Task: estimate the DFT (PBEsol) result for BaSrTi2O6 (P4mm, No. 99).
Answer: unit cell dimension a 3.928 Å, c 7.926 Å, D_calc 5.656 g/cm3 and average distance from each atom to its closest neighbor 2.083 Å

Task: estimate the r2SCAN meta-GGA result for rock-salt VN (Fm-3m).
Answer: unit cell dimension a 4.106 Å, D_calc 6.232 g/cm3, average distance from each atom to its closest neighbor 2.053 Å, distance from nitrogen to the closest atom in its first coordination shell 2.053 Å and distance from N to its farthest first-shell neighbor 2.053 Å
Measurements on it find a = 4.14 Å (cF8) and a density of 6.102 g/cm³ (B1 rock-salt, calculated from X-ray lattice constant).

Q: What does HSE06 hybrid DFT give for Cd4Hg2SeSTe4 (C222, No. 21) (-0.5% biaxial strain in the (001) plane)?
A: The unit cell dimension a is 6.366 Å, the unit cell dimension b is 18.95 Å, the c is 6.441 Å, the D_calc is 6.293 g/cm3, the average distance from each atom to its closest neighbor is 2.716 Å and the distance from selenium to the closest atom in its first coordination shell is 2.704 Å.

Q: What does HSE06+D3 give for C24H18N6 (P-1, No. 2)?
A: The unit cell dimension a is 6.921 Å, the unit cell dimension b is 8.584 Å, the c is 9.483 Å, the D_calc is 1.354 g/cm3, the average distance from each atom to its closest neighbor is 1.153 Å and the distance from hydrogen to the closest atom in its first coordination shell is 1.019 Å.
Measurements on it find a = 6.899, b = 8.655, c = 9.67 Å (single crystal, 298 K, single-crystal X-ray diffraction, on the paper's own axes).